Formula  Symmetry  System  Method  Result  observed
LiInS<sub>2</sub> (lithium thioindate)  Pna2<sub>1</sub>, no. 33  (100) face, 13.8 Å thick  r²SCAN+D3(BJ)-ATM  surface energy 0.67 J/m²  -
BeO (beryllium oxide)  Pm-3n, no. 223  neutral vacancy on the O sublattice (VO), cell size N<sub>atoms</sub> = 48  HSE06 hybrid DFT  calculated widest gap near the Fermi level 4.577 eV; calculated gap between filled and empty levels 4.577 eV  undoped BeO (wurtzite, P63mc): band gap = 10.6 eV